Computed values

Calculations on SrPdO3 in C2/m with DFT (PBEsol) yield an ε(0) of 17.
Calculations on BaPb₃O₄ in I4mm, tetragonal (+1.5% uniaxial deformation along [100]) with DFT (PBEsol) yield an ε(0) of 19.
Calculations on Cd₂GeSiAsP₃ in P1, triclinic with DFT (r2SCAN) yield an ε(0) of 13.
With DFT (r2SCAN), we obtain for SrPtSe₆ in P1̄, triclinic (remark: doubtful) an ε(0) of 11.
With DFT (PBEsol), we obtain for Mg₃Zn₄Se₇ in R3, rhombohedral an ε(0) of 9.
Calculations on sodium bromide in P4₂/mnm, tetragonal with DFT (PBEsol) yield an ε(0) of 4. Measurements on NaBr (NaCl structure, Fm-3m) find a static permittivity of 5.99.
With DFT (r2SCAN), we obtain for SrMg2P2O8 in P-3 an ε(0) of 7.
With DFT (r2SCAN), we obtain for CdZn5S4Te2 in Cm (remark: doubtful) an ε(0) of 10.
Calculations on Ba₂MgF₆ in I4/mmm, tetragonal (-0.75% (001) biaxial strain) with DFT (PBEsol) yield an ε(0) of 15.
Calculations on RbNaMgO₂ in C2/c, monoclinic (under 20 GPa pressure) with DFT (PBEsol) yield an ε(0) of 8.
Calculations on LiAlS2 in I-42d with DFT (PBEsol) yield an ε(0) of 7.
Calculations on FrTl2NbSe4 in I-42m with DFT (PBEsol) yield an ε(0) of 15.
With DFT (PBEsol), we obtain for ScInGaAl3P6 in P3 an ε(0) of 12.
With DFT (PBEsol), we obtain for BaMg₅P₄ in P3̄m1, trigonal an ε(0) of 19.
With DFT (PBEsol), we obtain for chalcopyrite copper aluminum disulfide (+3% uniaxial deformation along [001]) an ε(0) of 9. When unstrained CuAlS2 (I-42d) is measured, the static permittivity is 7.
Calculations on NaScBi₂O₆ in R3, rhombohedral (-3% (0001) biaxial strain) with r²SCAN+D3(BJ) yield an ε(0) of 20.